NbO (Pm-3m): calculated and measured properties

Thermal expansion at 300 K
- calculated, PET-OMAD-S (machine-learned potential): 5.584 10⁻⁶/K
- calculated, r2SCAN: 5.4 10⁻⁶/K
- calculated, PET-OMAD, quasi-harmonic to first order (on a structure that the potential relaxed and DFT didn't), by a learned potential: 5.6 10⁻⁶/K
- calculated, PBEsol, quasi-harmonic to first order: 5.2 10⁻⁶/K
- calculated, PBEsol: 4.956 10⁻⁶/K
- calculated, PBEsol, fully quasi-harmonic: 5.4 10⁻⁶/K
- lab: 4.8 10⁻⁶/K (295 to 1123 K, quoted in a table)

Formation energy
- calculated, r²SCAN+rVV10: -2.264 eV/atom
- calculated, LDA: -2.446 eV/atom
- calculated, SevenNet-0 (machine-learned potential): -1.974 eV/atom
- calculated, MACE-MPA-0 (machine-learned potential): -2.078 eV/atom
- calculated, PBEsol: -2.124 eV/atom
- calculated, r2SCAN: -2.218 eV/atom
- calculated, PBE: -2.015 eV/atom
- lab: -419.66 kJ/mol, or -2.1747 eV/atom (formation enthalpy, NaCl type with ordered vacancies, single crystal, 298.15 K, emf equilibria)
- lab: -97.2 kcal/mol, or -2.11 eV/atom (formation enthalpy)
- lab: -98 kcal/mol, or -2.12 eV/atom (formation enthalpy, 298 K)

Band gap
- calculated, LAK: 0.00 eV
- calculated, SCAN: 0.00 eV
- calculated, AM05: 0.00 eV
- calculated, WC: 0.00 eV
- calculated, OFR2: 0.00 eV
- calculated, r2SCAN: 0.00 eV
- calculated, PBE: 0.00 eV
- calculated, LDA (VWN): 0.00 eV
- calculated, HSE06: 0.00 eV
- calculated, HSE12s: 0.00 eV
- calculated, LDA: 0.00 eV
- calculated, BEEF-vdW: 0.00 eV
- calculated, PBEsol: 0.00 eV
- calculated, rMS-RPBEl: 0.00 eV
- lab: 0 eV (NaCl type, a metal, no gap)